Calculated properties

crystal	symmetry	case	observed	functional	remark	result
MgO	Fm-3m	(110) surface, 11.9 Å film	bulk MgO (rock salt, Fm-3m): band gap 7.83 eV	DFT-PBEsol	-	calculated band gap Eg 2.13 eV
Ca3Au	Pnma, no. 62	(010) slab, 9.7 Å thick	-	DFT (r2SCAN)	-	surface energy σ 0.52 J/m2
ZrTi5	P-6m2, no. 187	-	-	DFT-PBEsol	-	electronic DOS in a window of about ±0.4 eV centered on the Fermi energy 1.205 states/eV per atom
Hf2CN	P2/m, no. 10	nitrogen-site sulfur (SN) (site 1 of 2), 1/6 substitution	-	DFT (r2SCAN)	doubtful	substitution energy 2.48 eV
IrPtSi2	P2_1/m, no. 11	(010) slab, 3.5 Å thick	-	DFT-PBEsol	-	work function 4.70 eV
Al2NP	R3m, no. 160	(11-20) slab, 5.2 Å thick	-	DFT-PBE	-	electron affinity χ 4.35 eV
bismuth antimonate	Cmmm, no. 65	(010) slab, 11.2 Å thick	-	DFT-PBE	-	electron affinity χ 5.16 eV
β-hafnium nitride bromide	-	2D slab, 1 layer thick	-	DFT (LDA)	-	electron affinity χ 4.41 eV
Zr2TiPtSi4	Pm, no. 6	neutral missing silicon atom (VSi) (next to 2 Pt, 2 Si, 2 Ti and 3 Zr), cell size N_atoms = 32	-	DFT-PBE	doubtful: the average over energy may be far from the value at the Fermi level itself, and can even change the other way	electronic DOS in a window of about ±0.4 eV centered on the Fermi energy 0.563 states/eV per atom
RhIrO4	Cmmm, no. 65	neutral interstitial nitrogen atom (N_i), pure-element reservoirs, 24-atom supercell	-	SevenNet-0 (machine-learned potential)	-	formation energy 3.47 eV
SnSeTe	-	2D slab	-	DFT-PBE	-	electronic DOS in a window of about ±0.4 eV centered on the Fermi energy 0.360 states/eV per atom
Sc2AlGaO6	R3, no. 146	-	-	MACE-MPA-0 (machine-learned potential)	-	polycrystalline transverse sound velocity 4.428 km s⁻¹; θD^el 669.0 K